{"compound": "NaAlTe2", "space_group": "I4/mcm", "system": "under biaxial strain of -0.5% in the (001) plane", "method": "HSE06@PBE", "calculated smallest direct gap [eV]": 1.922}
{"compound": "InGaAl2S6", "space_group": "R3", "method": "DFT-PBEsol", "calculated smallest direct gap [eV]": 1.705}
{"compound": "AlB2N2P", "space_group": "Cm", "system": "-1.5% uniaxial strain along [001], other dimensions held", "method": "HSE06@PBE", "calculated smallest direct gap [eV]": 2.919}
{"compound": "4H-carborundum", "system": "under biaxial strain of +3% in the (0001) plane", "method": "DFT-PBE", "calculated smallest direct gap [eV]": 3.205, "lab value": "unstrained SiC (3C, F-43m): smallest direct gap 6.0 eV (298 K)"}
{"compound": "zinc-blende Si0.5Ge0.5", "system": "+1% [111] uniaxial strain", "method": "GW (G0W0 from PBE)", "calculated smallest direct gap [eV]": 2.337}
{"compound": "Ga6P5As", "space_group": "P-4m2", "system": "+1% uniaxial strain along [100]", "method": "GLLB-SC", "calculated smallest direct gap [eV]": 2.276}
{"compound": "MoWS2Se2", "space_group": "P-6m2", "method": "DFT (LDA)", "calculated smallest direct gap [eV]": 1.161, "lab value": "MoWS2Se2 (alloy, P63/mmc): optical gap 1.74 eV (nanostructure, UV-Vis absorbance)"}
{"compound": "NaCuS", "space_group": "P4/nmm", "system": "under biaxial strain of +3% in the (001) plane, other dimensions fixed", "method": "DFT-HSE06", "calculated smallest direct gap [eV]": 1.473}
{"compound": "ordered ZnTe0.5Se0.5", "space_group": "P-4m2", "system": "under biaxial strain of -1% in the (100) plane", "method": "HSE06@PBE", "calculated smallest direct gap [eV]": 1.694, "lab value": "unstrained ZnTe0.5Se0.5 (alloy, F-43m): band gap 2.12 eV"}
{"compound": "Ge2SiN4", "space_group": "Imma", "method": "DFT-HSE06", "calculated smallest direct gap [eV]": 3.677}
{"compound": "silicon(IV) oxide", "space_group": "I4/mcm", "method": "PBE0", "calculated smallest direct gap [eV]": 7.922, "lab value": "SiO2 (P42/mnm): optical gap 8.75 eV (single crystal, 290 K, optical absorption threshold)"}
{"compound": "potassium metaantimonate", "space_group": "Fd-3m", "method": "DFT-HSE06", "calculated smallest direct gap [eV]": 3.355}
{"compound": "AlBN2", "space_group": "P3m1", "system": "under biaxial strain of -1.2% in the (0001) plane", "method": "HSE06@PBE", "calculated smallest direct gap [eV]": 6.642}
{"compound": "zinc metasilicate", "space_group": "R32", "system": "under biaxial strain of +2% in the (0001) plane, other dimensions fixed", "method": "DFT-PBEsol", "calculated smallest direct gap [eV]": 3.263}
{"compound": "NaYbS2", "space_group": "R-3m", "system": "+1% [0001] uniaxial strain", "method": "DFT-PBEsol", "remark": "4f levels left out", "calculated smallest direct gap [eV]": 3.088}
{"compound": "In3Ga5Se6S2", "space_group": "P3m1", "system": "under biaxial strain of +2% in the (0001) plane", "method": "HSE06@PBE", "calculated smallest direct gap [eV]": 1.053}
{"compound": "ordered Cd0.25Zn0.75S", "space_group": "P3m1", "method": "DFT-HSE06", "calculated smallest direct gap [eV]": 2.824, "lab value": "Cd0.25Zn0.75S (alloy, P63mc): band gap 3.2 eV (film, optical absorption)"}
{"compound": "2H-indium monoarsenide", "system": "at a pressure of 3 GPa", "method": "DFT-r2SCAN", "calculated smallest direct gap [eV]": 0.389, "lab value": "InAs (wurtzite, P63mc): band gap 0.44 eV (nanostructure, 300 K, polarized photocurrent spectroscopy)"}
{"compound": "MgSnZn2O4", "space_group": "P-42m", "system": "+1.6% [001] uniaxial strain", "method": "DFT-PBE", "calculated smallest direct gap [eV]": 0.975}
{"compound": "BeZnS2", "space_group": "I-42d", "method": "LDA (VWN)", "calculated smallest direct gap [eV]": 3.014}
{"compound": "periclase (magnesium monoxide)", "system": "under biaxial strain of -1.6% in the (001) plane", "method": "GW (G0W0 from LDA)", "calculated smallest direct gap [eV]": 7.402, "lab value": "unstrained MgO (Fm-3m): band gap 7.6 eV"}
{"compound": "YAlO3", "space_group": "R-3c", "method": "GW (G0W0 from PBE)", "calculated smallest direct gap [eV]": 7.196}
{"compound": "B20 ruthenium monosilicide", "method": "HSE06@PBE", "remark": "doubtful: the step to a band edge, which was taken from another method's bands, may not hold here", "calculated smallest direct gap [eV]": 0.579, "lab value": "band gap 0.26 eV (electrical transport)"}
{"compound": "BeCd2SSe2", "space_group": "Imm2", "method": "PBE0@PBE", "calculated smallest direct gap [eV]": 2.594}